Calculated properties

When Cu2Mn3O8 [C2/m] is calculated with r2SCAN, the formation energy is -1.56 eV atom⁻¹.
As measured, Sb2O5 (C2/c) has a formation enthalpy of -971.9 kJ/mol (298 K, Barin thermochemical tables). We ran r2SCAN+U on Sb2O5 [C2/c] (no spin) and found that its formation energy is -1.52 eV atom⁻¹.
We ran r2SCAN on KTcF6 [R-3] and found that its formation energy is -2.60 eV atom⁻¹.
When TlV2Se2 [I4/mmm] is calculated with PBEsol, the formation energy is -0.49 eV atom⁻¹.
We ran r2SCAN on BaCdH4 [#9] and found that its formation energy is -0.30 eV atom⁻¹.
When Cu3Ga5Rh8 [#221] is calculated with r2SCAN, the formation energy is -0.51 eV atom⁻¹.
When LiRbSe2Zn [#119] is calculated with HSEsol, the formation energy is -1.22 eV atom⁻¹.
When MoPd6Ti [#194] is calculated with r2SCAN, the formation energy is -0.31 eV atom⁻¹.
When MnFeNiPt2 [Cm] is calculated with r2SCAN, the formation energy is -0.33 eV atom⁻¹.
We ran r2SCAN on CsNaFe2S4 [P21] and found that its formation energy is -0.95 eV atom⁻¹.
We ran r2SCAN on Li3TbBi2 [P-3m1] and found that its formation energy is -0.82 eV atom⁻¹.
We ran HSEsol on HgO2Sr [#166] and found that its formation energy is -1.76 eV atom⁻¹.
We ran r2SCAN+rVV10 on MgRbSe3Si [#8] and found that its formation energy is -1.13 eV atom⁻¹.
We ran r2SCAN on LaAuGa [P-62m] (no spin) and found that its formation energy is -0.81 eV atom⁻¹.
When H13P3Si7 [#160] is calculated with r2SCAN, the formation energy is -0.03 eV atom⁻¹.
When FeO4Sb [#65] is calculated with r2SCAN+rVV10, the formation energy is -1.66 eV atom⁻¹.
When HfP2Ru2 [#139] is calculated with PBE, the formation energy is -0.79 eV atom⁻¹.
We ran r2SCAN+U on Ni7O8 [#12] and found that its formation energy is -1.10 eV atom⁻¹.
When B2CaRh2 [#70] is calculated with r2SCAN, the formation energy is -0.70 eV atom⁻¹.
We ran r2SCAN on BKNa2P2 [#139] and found that its formation energy is -0.48 eV atom⁻¹.
We ran r2SCAN+rVV10 on BaFNaTe [#129] and found that its formation energy is -2.54 eV atom⁻¹.
When gamma-CuLi2O4Zr is calculated with r2SCAN, the formation energy is -2.37 eV atom⁻¹.
When Co7La2O2S8 [#115] is calculated with r2SCAN, the formation energy is -1.24 eV atom⁻¹.
When Co3InSc2 [#194] is calculated with r2SCAN, the formation energy is -0.26 eV atom⁻¹.